1. cubic Co2GeMn [#225]: r2SCAN meta-GGA CIELAB a* (+ red, − green) -2
2. tetragonal Ir4LiZr3 [#139], Ir-193 Mossbauer data: r2SCAN meta-GGA quadrupolar splitting for Ir 1.59 mm/s, Ir-site Vzz 10.3 ×10²¹ V/m², EFG asymmetry (Ir) 0.02
3. Sc2AuSe [Cmcm]: r2SCAN meta-GGA Au-site Vzz -24.5 ×10²¹ V/m², EFG asymmetry (Au) 0.73, absolute value of eQV_zz/h at the gold nucleus 324 MHz, maximum gold nuclear quadrupole resonance (NQR) frequency 176 MHz
4. Rb6Si2O7 [P21/c], holes: HSE06 with spin–orbit coupling maximum S²σ/τ at 600 K 6.3 ×10¹⁰ W/(m K² s), maximum S²σ/τ at 900 K 5.4 ×10¹⁰ W/(m K² s)
5. tetragonal CoCrPt2 [#123]: r2SCAN meta-GGA Cr-site Vzz -0.28 ×10²¹ V/m², absolute value of eQV_zz/h at the chromium nucleus 1.01 MHz, maximum chromium nuclear quadrupole resonance (NQR) frequency 0.504 MHz
6. RTP (O5PRbTi), O_i: r2SCAN with HSE06 band edges charge-state transition level (2+/+) referenced to the VBM 1.22 eV
7. cubic CsSnCl3 [Pm-3m]: MS2 calculated band gap Eg 0.90 eV; vs observed: optical gap 2.83 eV (at room temperature, by diffuse reflectance, on a powder)
8. α-GeTe [R3m]: DFT (PBEsol) bulk modulus 43 GPa; vs observed: bulk modulus 38.7 GPa (rhombohedral, ceramic, 300 K, derived from ultrasonic sound velocities)
9. Sc2Mn3Fe [Cmcm]: r2SCAN with spin–orbit coupling mL(Fe) with spins along the a direction 0.044 μB, iron orbital moment m_orb for S ∥ c 0.046 μB
10. BiTe [P-3m1]: r2SCAN with spin–orbit coupling (remark: The undoped crystal's own electrons and holes change the coefficient by 10 μV/K or more up to 10²⁰ per cm³ at 300 K, up to 10²⁰ at 600 K and up to 10²⁰ at 900 K, and the second set's often at heavier doping and lower temperature too. Those values, of which some even have their sign reversed, hang on the overlap, and on giving electrons and holes the same relaxation time. r2SCAN can close a real gap. HSE06 gives these bands no gap) undoped Seebeck coefficient at room temperature in the density-of-states scattering model 28 uV/K, undoped Seebeck coefficient at 600 K in the density-of-states scattering model -11 uV/K, undoped Seebeck coefficient at 900 K in the density-of-states scattering model -32 uV/K
11. orthorhombic FeIrY [#74]: r2SCAN meta-GGA absolute value of eQV_zz/h at the iridium nucleus 493 MHz, maximum iridium nuclear quadrupole resonance (NQR) frequency 253 MHz
12. monoclinic Fe3Ir [#10]: r2SCAN meta-GGA Ir-site Vzz -6.16 ×10²¹ V/m², EFG asymmetry (Ir) 0.04, absolute value of eQV_zz/h at the iridium nucleus 122 MHz, maximum iridium nuclear quadrupole resonance (NQR) frequency 60.8 MHz